{"compound": "zirconium tungsten nitride Zr2W2N3", "space_group": "C2/m", "system": "-0.8% uniaxial strain along [100]", "method": "PET-OMat-S (machine-learned potential)", "atomic volume [Å³ per atom]": 12.5}
{"compound": "HgTe", "space_group": "P3221", "method": "rev-vdW-DF2", "atomic volume [Å³ per atom]": 31.3, "lab value": "HgTe (F-43m): volume 33.85 Å³/atom (diffraction)"}
{"compound": "MoCoGaC", "space_group": "P63mc", "method": "PET-OMat-S (machine-learned potential)", "lowest q = 0 optical phonon frequency ν_opt (minus sign if imaginary) [cm⁻¹]": 70.73}
{"compound": "intermetallic NbMo3", "space_group": "P21/m", "method": "rSCAN", "remark": "doubtful: it includes the strain energy of another functional's geometry", "formation energy [eV per atom]": 0.27}
{"compound": "Cd2Mg6S5Te3", "space_group": "P3m1", "system": "+1% biaxial strain in the (0001) plane", "method": "HSE06 hybrid DFT", "calculated minimum direct band gap [eV]": 1.445, "hole eff. mass (directional harmonic avg.) [m₀]": 0.385, "energy relative to the unstrained structure [meV per atom]": 1.327, "average of the two in-plane principal stresses (tension taken as positive) [GPa]": 0.835}
{"compound": "CrB-type MnB", "system": "+3% biaxial strain in the (001) plane, other dimensions held", "method": "PBEsol+DMFT", "largest long-lived d-shell local moment in the paramagnetic state [μB]": 1.345, "max. instantaneous d moment [μB]": 2.291, "QP mass enhancement": 3.280}
{"compound": "3R-TaS2", "space_group": "R3m", "system": "+1% biaxial strain in the (0001) plane", "method": "r²SCAN+rVV10", "DOS near E_F (about ±0.2 eV) [states/eV per atom]": 0.770, "average electron speed at the Fermi level [10⁵ m/s]": 2.610}
{"compound": "C18H16Cl2N4O2Te2", "space_group": "P-1", "method": "r²SCAN+D3(BJ)", "calculated minimum direct band gap [eV]": 1.637}
{"compound": "Na2ZrSeO6", "space_group": "R-3", "system": "on the lattice of Na2ZrTeO6", "method": "DFT (PBEsol)", "elastic stiffness coefficient c11 [GPa]": 211.1, "elastic stiffness coefficient c12 [GPa]": 39.41, "elastic stiffness coefficient c13 [GPa]": 56.40, "elastic stiffness coefficient c33 [GPa]": 196.8}
{"compound": "calcium lanthanum ruthenium germanide CaLaRu4Ge4", "space_group": "P4/mmm", "method": "HSE06 hybrid DFT", "formation energy [eV per atom]": -0.72}
{"compound": "intermetallic Mn2Co2Al7", "space_group": "C2/m", "method": "r2SCAN meta-GGA", "atomic volume [Å³ per atom]": 13.6}
{"compound": "Na3BrI2", "space_group": "P1", "system": "P1 order with 50% unlike pairs", "method": "M08-SO", "calculated band gap E_g [eV]": 5.91}
{"compound": "SnSi4O9", "space_group": "C2", "system": "at 1.5 GPa", "method": "GW (G0W0 from r²SCAN)", "calculated band gap E_g [eV]": 5.43}
{"compound": "hexagonal LiO", "space_group": "P63/mmc", "system": "-1.5% uniaxial strain along [1-100]", "method": "HSE06 hybrid DFT", "electron band mass [m₀]": 0.83}
{"compound": "intermetallic MnPt7", "space_group": "I4/mmm", "system": "+1% uniaxial strain along [110]", "method": "r2SCAN meta-GGA", "magnetic moment per atom [Bohr magnetons per atom]": 0.67}
{"compound": "manganese vanadium gallium sulfide Mn2V3GaS8", "space_group": "R-3m", "method": "PBEsol+DMFT", "remark": "not the ground state", "calculated band gap E_g [eV]": 0.00}
{"compound": "Zn4Si3GeO12", "space_group": "P-1", "system": "at 5 GPa", "method": "HSE06 hybrid DFT", "calculated minimum direct band gap [eV]": 5.537}
{"compound": "MgZn3Po4", "space_group": "P-43m", "method": "HISS", "calculated band gap E_g [eV]": 1.06}
{"compound": "lead tin mercury selenide PbSn2HgSe4", "space_group": "Imma", "system": "Imma order with 46% unlike pairs", "method": "DFT (PBEsol)", "formation energy [eV per atom]": -0.37}
{"compound": "rubidium barium chloride RbBaCl3", "space_group": "R-3", "method": "evGW0@r²SCAN", "calculated band gap E_g [eV]": 8.16}
{"compound": "intermetallic Mn3Fe3Co2Ni2", "space_group": "P4mm", "method": "DFT (PBEsol)", "remark": "doubtful", "lattice constant a [Å]": 2.435, "c-axis length [Å]": 17.53, "calculated density [g/cc]": 9.068, "mean nearest-neighbour (NN) spacing [Å]": 2.434, "shortest Ni–neighbor distance in the first coordination shell [Å]": 2.435, "longest Ni–neighbour distance in the first coordination sphere [Å]": 2.495}
{"compound": "intermetallic TaRh2Al", "space_group": "P4/mmm", "method": "DFT (PBEsol)", "remark": "without LO-TO splitting", "highest phonon wavenumber at q = 0 (without LO–TO splitting) [cm⁻¹]": 340}
{"compound": "Ba3Cu", "space_group": "Cmmm", "method": "HSE06 hybrid DFT", "calculated band gap E_g [eV]": 0.00}
{"compound": "Ag2CuAsO4", "space_group": "P1", "method": "MACE-MPA-0 (machine-learned potential)", "lowest q = 0 optical phonon frequency ν_opt (minus sign if imaginary) [cm⁻¹]": 50.70}